{"formula": "CsKSe", "sg": "Pnma", "xc": "r²SCAN", "average volume per atom [Å^3/atom]": 38.8}
{"formula": "CuTiTaO₅", "sg": "P2₁/c", "xc": "HSE", "theoretical smallest direct band-gap energy Eg,dir [eV]": 2.63}
{"formula": "VRuAs (110)", "sg": "F4̄3m", "xc": "r²SCAN", "surface energy per unit area [J m-2]": 2.07}
{"formula": "ZnAuF3", "sg": "P21/m", "xc": "r²SCAN", "magnetic moment per atom [Bohr magnetons per atom]": 0.00}
{"formula": "Pa₂TcGa", "sg": "Fm3̄m", "xc": "r²SCAN", "enthalpy of formation [eV per atom]": -0.06}
{"formula": "YAg3PdO4", "sg": "P-1", "xc": "r²SCAN", "crystal density [g/cc]": 7.19, "energy relative to competing phases [meV per atom]": 113, "cohesive energy of the solid [eV per atom]": 4.36}
{"formula": "merenskyite (PdTe₂)", "xc": "GGA-PBEsol", "theoretical band-gap energy [eV]": 0.00, "expt.": "band gap = 0 eV (a metal, no gap)"}
{"formula": "HfFeP", "sg": "Pnma", "xc": "r²SCAN", "compression modulus [GPa]": 171}
{"formula": "SrNiHf₂O₆", "sg": "P2₁", "xc": "r2SCAN+U", "enthalpy of formation [eV per atom]": -3.14}
{"formula": "ScMg₂Si₂", "sg": "P2₁/c", "xc": "r²SCAN", "crystal density [g/cc]": 2.51, "energy relative to competing phases [meV per atom]": 78, "cohesive energy of the solid [eV per atom]": 3.75, "total DOS at the Fermi energy [per eV per atom]": 0.21}
{"formula": "Mg₃Al₂Si₃O₁₂", "sg": "Ia3̄d", "xc": "r²SCAN", "modulus of rigidity (G) [GPa]": 94, "tensile modulus [GPa]": 239, "expt.": "shear modulus = 92 GPa (295 K, Voigt-Reuss-Hill average of measured elastic constants)"}
{"formula": "V₄SiO₉", "sg": "Pc", "xc": "r2SCAN+U", "crystal density [g/cc]": 3.81, "energy relative to competing phases [meV per atom]": 122}
{"formula": "Sr₂Zn₂SiN₄", "sg": "P2₁/c", "xc": "r²SCAN", "theoretical smallest direct band-gap energy Eg,dir [eV]": 1.11}
{"formula": "FeAuF₅", "sg": "C2/c", "xc": "r2SCAN+rVV10", "highest magnetic moment on any atom [μ_B]": 3.96, "μ0M [T]": 0.47, "energy by which FM order is favored over the best competing order [meV per magnetic atom]": 5}
{"formula": "MoCr3H4", "sg": "P63/mmc", "xc": "GGA-PBEsol", "enthalpy of formation [eV per atom]": -0.08}
{"formula": "Cu₃Pd(P₂O₇)₂", "sg": "P1", "xc": "r2SCAN+rVV10", "enthalpy of formation [eV per atom]": -1.78}